In2Al2As3Sb [R3m]; hybrid DFT (HSE06); calculated min. direct gap 0.218 eV
C₂H₅N₇O₄ [P2₁/c, monoclinic], under 1 GPa pressure; DD-PBE0; calculated min. direct gap 4.584 eV
SnGa₂Al₂O₈ [C2/m, monoclinic]; GW (G0W0 from r2SCAN); calculated min. direct gap 5.432 eV
Hf₂La₂O₅Se₂ [I4/mmm, tetragonal]; OFR2; calculated min. direct gap 1.986 eV
Nb2Sn3S10 [C2/m]; PBE0; calculated min. direct gap 1.206 eV
CaC2 [I4/mmm]; hybrid DFT (HSE06); calculated min. direct gap 3.637 eV
Ti₄Sr₃BaO₁₂ [Amm2, orthorhombic], at the lattice parameters of BaSr₃Zr₄O₁₂; hybrid DFT (HSE06); calculated min. direct gap 3.193 eV [experiment: Ba0.25Sr0.75TiO3 (alloy, Pm-3m): band gap 3.4 eV (film, UV-vis spectrophotometry)]
C₁₀H₄F₃NO₂S [P2₁/c, monoclinic], under 2 GPa pressure; DD-r2SCANH; calculated min. direct gap 5.107 eV
Na2SiN2 [C2/m]; hybrid DFT (HSE06) (remark: doubtful); calculated min. direct gap 1.335 eV; hole effective mass (harmonic mean over directions) 1.962 mₑ
Zn₂HgCdTe₄ [Pm, monoclinic]; r2SCANh; calculated min. direct gap 1.334 eV
SnGa₂ZnN₄ [Pm, monoclinic]; r2SCAN+rVV10; calculated min. direct gap 0.575 eV
Cd₃MgSeTe₃ [Amm2, orthorhombic]; HSEsol; calculated min. direct gap 1.411 eV